Q: What does PBEsol give for hexagonal Y2Co3Ge (P6_3/mmc, No. 194)?
A: The formation energy per atom is -0.41 eV per atom.

Q: What does HSE06 give for monoclinic Nb4W3Mo4 (C2/m, No. 12) (remark: doubtful: it includes the strain energy of another functional's geometry)?
A: The formation energy per atom is -0.08 eV per atom.

Q: What does LDA give for rhombohedral sodium niobium oxide (R3c, No. 161)?
A: The formation energy per atom is -2.88 eV per atom.
In experiments on NaNbO3 (orthorhombic perovskite, Pbcm), the formation enthalpy is -1299 kJ/mol (powder, 298 K, oxide melt solution calorimetry with thermochemical cycle).

Q: What does PBEsol give for orthorhombic ScCu2Si (Cmcm, No. 63)?
A: The formation energy per atom is -0.50 eV per atom.

Task: estimate the rev-vdW-DF2 result for trigonal SnSiBi2Te6 (P31m, No. 157).
Answer: formation energy per atom -0.15 eV per atom

Task: estimate the LDA result for monoclinic Ga3AlN3As (Pm, No. 6).
Answer: formation energy per atom -0.53 eV per atom

Task: estimate the BEEF-vdW result for rhombohedral Cs2K3CuBi2 (R3m, No. 160).
Answer: formation energy per atom -0.33 eV per atom

Task: estimate the r2SCAN+SOC result for tetragonal Nb8Ru (I4/mmm, No. 139) (remark: doubtful: it includes the strain energy of another functional's geometry).
Answer: formation energy per atom -0.13 eV per atom